Computed values

## Fe9Mn7 in Pm-3m, Zn at the Mn position (site 3 of 3), 1 in 14
PBEsol results
lattice parameter a: 5.555 Å
avg. dopant–NN distance (8 neighbors): 2.457 Å
change in cell volume per atom: 0.303 %

## UCaLiF8 in I-4, W at the U position, 1 in 4
HSE06 results
remark: doubtful
calculated largest energy gap near the Fermi level: 2.696 eV

## Sn2GeSi in Pm, Al at the Sn position (site 4 of 6), 1 in 12
r2SCAN results
substitution energy: 0.09 eV

## InTe in C2/m, neutral Te vacancy (site 2 of 3), 36-atom cell, In-rich
LDA results
remark: doubtful: it includes the strain energy of another functional's geometry
ΔEf: 1.52 eV

## Pb2BaF5I in P4/nmm, (100) face, 12.0 Å film
r2SCAN results
valence band maximum below the vacuum level: 6.57 eV

## SnV in P6/mmm, (10-11) face, 7.6 Å film
PBEsol results
remark: doubtful: the average over energy may be far from the value at the Fermi level itself, and can even change the other way
average DOS within approximately ±0.2 eV of the Fermi level: 0.896 states/eV per atom

## RuCaSrBaO6 in F-43m
LDA results
remark: not the ground state; doubtful
E_form: -2.68 eV/atom

## SnS2 in R-3m, Ta at the Sn position (site 2 of 2), 1 in 12
LDA results
remark: doubtful: the moment doesn't fit the electron count, so bands are partly filled on this k-mesh
calculated largest energy gap near the Fermi level: 0.253 eV
calculated E_gap (HOMO-LUMO): 0.000 eV
observed: undoped SnS2 (2H polytype, hexagonal layered, P-3m1): band gap = 2.25 eV (single crystal, 300 K, FTIR optical absorption)